Calculated properties

ZnSO4 (I-4, no. 82) | DFT-HSE06 | mean atomic volume 15.9 Å3/atom; vs expt.: ZnSO4 (Pnma): volume 11.55 Å³/atom (diffraction)
InAsSe3 (R-3, no. 148) | r2SCAN+rVV10 | mean atomic volume 26.1 Å3/atom
Pt4Si7 (P63/mmc, no. 194) | DFT-r2SCAN | ΔEf -0.48 eV atom⁻¹
trirutile Al2TeO6 | DD-r2SCANH with spin-orbit coupling | lowest direct band-to-band transition energy minus band gap in DD-r2SCANH 0.00 eV
Ni8Pt8B (I4/mmm, no. 139) | DFT-r2SCAN | largest atomic magnetic moment 0.98 μ_B | magnetisation μ0M 0.45 T | Fermi-level spin polarization magnitude 55 % | energetic preference for ferromagnetism over the lowest-lying alternative ordering 38 meV per magnetic atom
CsSc3Te5 (P21/m) | r2SCAN+rVV10 | B0 32 GPa
NaInGe2O6 (C2/c, no. 15) | DFT-HSE06 | calculated minimum direct energy gap 4.60 eV | mass density 4.95 g/cm^3 | E_hull (compound itself excluded from the hull) -16 meV/atom
Al16Hf7SiO40 (Pmm2, no. 25) | r2SCAN0 | ΔEf -3.42 eV atom⁻¹
Y2ThIr9 (R-3m, no. 166) | DFT-r2SCAN | mean atomic volume 17.8 Å3/atom
ScGaTeO6 (P321, no. 150) | r2SCAN+rVV10 | ΔEf -2.25 eV atom⁻¹
Cs2LiSiSe (P-42m), (001) surface | band alignment in G0W0 (on r2SCAN's bands) | G0W0 ionization potential 2.27 eV | one-shot GW electron affinity at the most stable facet -0.27 eV
KC2PO4N4H6 (Fdd2) | DFT-r2SCAN | B0 27 GPa